DFT results

Q: What does DFT-PBEsol give for Pb2MgS2Se (P3m1)?
A: The V/N is 30.4 Å³ per atom.

Q: What does SevenNet-l3i5 (machine-learned potential) give for NbBiLi2S6 (R3)?
A: The V/N is 20.9 Å³ per atom.

In experiments on unstrained Sr2NCl (R-3m), the volume is 22.81 Å³/atom (diffraction).
Q: What does DFT-PBEsol give for Sr2NCl (strontium nitride chloride) (R-3m) ((0001) in-plane biaxial strain of +2%)?
A: The V/N is 23.1 Å³ per atom.

Task: estimate the MACE-MPA-0 (machine-learned potential) result for SiGe7 (P-43m) (+1% biaxial strain in the (110) plane).
Answer: V/N 23.2 Å³ per atom

Task: estimate the MACE-MPA-0 (machine-learned potential) result for NiCoGeSi (P21/m) (uniaxial [001] strain of +0.75%).
Answer: V/N 12.7 Å³ per atom

Q: What does PET-OMAD-S+D3(BJ) (machine-learned potential) give for Hf3S5Se (P3m1)?
A: The V/N is 20.6 Å³ per atom.

Measurements on VO (Fm-3m) find a volume of 8.74 Å³/atom (diffraction).
Task: estimate the DFT-r2SCAN result for VO (Cmcm).
Answer: V/N 8.6 Å³ per atom

Task: estimate the DFT-PBEsol result for W3Nb2 (I4/mmm).
Answer: V/N 16.3 Å³ per atom

Q: What does MACE-MPA-0 (machine-learned potential) give for AuInO (P4/mmm)?
A: The V/N is 17.9 Å³ per atom.

Q: What does PET-OMat-S (machine-learned potential) give for Hf2ZrV (Imm2) (-0.5% biaxial strain in the (001) plane)?
A: The V/N is 20.5 Å³ per atom.

Task: estimate the DFT-r2SCAN result for SnCd4S3Te2 (I4mm) (external pressure of 1 GPa).
Answer: V/N 24.2 Å³ per atom

Q: What does DFT-PBE give for GeSiO4 (C2) (external pressure of 6 GPa)?
A: The V/N is 13.4 Å³ per atom.

Task: estimate the MACE-MPA-0 (machine-learned potential) result for NiFeB2 (Amm2).
Answer: V/N 7.8 Å³ per atom

In experiments on MnWO4 (P2/c), the volume is 11.53 Å³/atom (diffraction).
Q: What does DFT-PBEsol give for MnWO4 (manganese tungsten oxide) (Cmmm) (AFM, alternating (010) planes)?
A: The V/N is 10.4 Å³ per atom.

Q: What does PET-OMat-S (machine-learned potential) give for NiIrSi (F-43m)?
A: The V/N is 14.3 Å³ per atom.

Task: estimate the EAM (force field) result for Al2AgNi (R-3m) (remark: doubtful: it relaxed to a cell whose proportions differ from the given one's by over 8%).
Answer: V/N 15.5 Å³ per atom